Computed values

According to r²SCAN, a (112̄0) slab of K₂CuCoH₆ in P3̄m1 (5.6 Å thick film) has a computed band gap of 1.71 eV.
In experiments on LaAl (Cmcm), the band gap is 0 eV (a metal, no gap). According to HSE, LaAl in Cmcm has a computed band gap of 0.00 eV.
At the r²SCAN+rVV10 level, Pb2Sn2Te3Se in Cm shows a computed band gap of 0.54 eV.
At the GGA-PBEsol level, a (100) slab of In₂Al₃P₅ in C2 (8.9 Å thick film) shows a computed band gap of 0.97 eV.
According to HSE, a (110) slab of Zr₂CoNiSb₂ in I4̄2d (4.3 Å thick film) has a computed band gap of 0.00 eV.
At the GGA-PBEsol level, Zr₃Ti₅Au₂Ag₂ in Imm2 shows a computed band gap of 0.00 eV.
At the HSE level, a (001) slab of MnPt₆Ni₅ in P2/m (19.4 Å thick film) shows a computed band gap of 0.00 eV.
According to HISS, a slab cut parallel to the (110) plane of Fr₃Bi (≈10 Å thick, Fr → Na substitution at the outermost Fr sites) has a computed band gap of 0.00 eV.